First-principles data

We ran DFT-LDA on a (100) film of NbMo5 (about 8 Å thick ({111} on the underlying cubic axes)) and found that its density of electronic states g(E) within roughly 0.2 eV on either side of the Fermi level is 0.874 states/eV per atom.

We ran PBEsol+D3(BJ) on Cs6Cl5Br [Cmmm, #65] and found that its formation energy from the elements is -2.36 eV atom⁻¹.

When AsP2N5 [Cm, #8] is calculated with GGA-PBEsol, the mean atomic volume is 10.1 Å3/atom.

When the (11-20) facet of Ga5As4Sb [R3m, #160] (film thickness 6.2 Å) is calculated with AM05, the valence band maximum below the vacuum level is 4.83 eV.

When Ga4PAs3 [Cm] is calculated with HSE06@PBE, the computed energy gap is 1.20 eV. Experimentally, Ga4PAs3 (alloy, F-43m) has a band gap of 1.72 eV (film, photoluminescence).

We ran Stillinger-Weber (force field) on Cd2HgZn2Se4S [Cm, #8] and found that its bulk modulus B0 is 64 GPa.

We ran r²SCAN on a S atom occupying a N lattice site (SN) (site 2 of 3) in Zr4TiN5 [R-3m, #166] (with 6.67% sulfur) and found that its unit cell dimension a is 3.235 Å, its c lattice constant is 39.60 Å, its average nearest-neighbor distance at the 6-coordinate dopant site is 2.508 Å and its change in average atomic volume is 3.296 %.

When a neutral Li monovacancy (VLi) in lithium fluoride (LiF) [Fm-3m, #225] (32-atom simulation cell, Li-rich chemical potentials) is calculated with GGA-PBE, the formation energy E_f is 6.63 eV.

We ran GGA-PBE on CuPt-ordered InGaAs2 [R3m, #160] (+0.8% biaxial epitaxial strain on (0001), i.e. {111} referred to the cubic parent cell) and found that its computed occupied-unoccupied gap is 0.000 eV.

We ran PET-OMat-S (machine-learned potential) on Bi7Si [Pm-3m, #221] and found that its isotropic Poisson ratio (VRH) is 0.353.

When Si4Ge3C [P-43m, #215] is calculated with GGA-PBE, the density of electronic states g(E) within roughly 0.4 eV on either side of the Fermi level is 0.076 states/eV per atom.

When a P atom occupying a S lattice site (PS) in hafnium oxysulfide (HfOS) [P213, #198] (1/8 substitution) is calculated with GGA-PBEsol, the substitutional energy is 3.12 eV.